Simulation summary

Within GGA-PBE, tetragonal Cs$_{2}$CaSnBr$_{6}$ (cesium calcium tin bromide) [P4/mmm] is found to have a lattice constant a of 5.838 Å, a unit-cell parameter c of 11.70 Å, a density of 3.764 g/cm^3, a mean NN distance of 3.144 Å and a mean Ca–neighbor distance (6 nearest neighbors) of 2.905 Å.
A Br substitutional on S in rhombohedral Al$_{2}$CS [R3m] (1/7 substitution) was studied in HSE (remark: doubtful), where its total magnetic moment per cell equals 0.250 μ_B and its maximum site-projected spin moment equals 0.006 μ_B.
Within GGA-PBE, a S substitutional on N (site 2 of 4) in trigonal ordered Mo$_{0.5}$W$_{0.5}$N [P3m1] (1/16 substitution) is found to have a mean density of states in a window of roughly ±0.4 eV centred on E$_{F}$ of 0.436 states/eV per atom.
Within r²SCAN, the (010) surface plane of orthorhombic Y$_{2}$Sc$_{3}$N$_{5}$ (yttrium scandium nitride) [Immm] (t$_{film}$ = 7.0 Å) is found to have an electron affinity (EA) of 2.86 eV.
Within r²SCAN, a neutral missing Hf atom (site 1 of 3) in orthorhombic Hf$_{3}$P$_{2}$ (hafnium phosphide) [Pnma] (in the hafnium-rich limit, using a cell of 40 atoms) (remark: doubtful: it includes the strain energy of another functional's geometry) is found to have a formation energy E$_{f}$ of 2.71 eV.
Within GGA-PBEsol, L12 TiZn$_{3}$ is found to have a volume per atom of 14.3 Å³/atom. In experiments on TiZn3 (Pm-3m), the volume is 15.20 Å³/atom (diffraction).
Within PET-OMat-S (machine-learned potential), a neutral In-on-Sb antisite (next to 3 Al and 1 In) in InAlSb2 [P3m1] (36-atom cell, from the pure elements) is found to have a formation energy E$_{f}$ of 1.58 eV.
Within r²SCAN, monoclinic Mg$_{5}$ZnS$_{2}$Se$_{3}$Te [Pm] is found to have a mean Zn–neighbor distance (4 nearest neighbors) of 2.447 Å and a mean Mg–neighbor distance (4 nearest neighbors) of 2.573 Å.
Within GGA-PBEsol, a Fe substitutional on Co in trigonal Co$_{2}$NiSi$_{6}$ (cobalt nickel silicide) [P-3m1] (doped with 12.5% iron) is found to have a mean density of states in a window of roughly ±0.4 eV centred on E$_{F}$ of 0.274 states/eV per atom.
Within PBE+U, the (100) surface plane of monoclinic NaScZn$_{4}$N$_{4}$ (sodium scandium zinc nitride) [P2/m] (t$_{film}$ = 17.3 Å) (remark: doubtful: it includes the strain energy of another functional's geometry) is found to have a surface energy σ of 0.71 J m-2.
The (010) surface of In3Al2GaP3As3 [Cm] (18.4 Å film) was studied in MS2 (remark: doubtful: it includes the strain energy of another functional's geometry), where its surface energy σ equals 0.77 J m-2.
Within r²SCAN, Cs [Fm-3m] is found to have a mean density of states in a window of roughly ±0.2 eV centred on E$_{F}$ of 1.179 states/eV per atom and an average v$_{F}$ of 5.847 10⁵ m/s.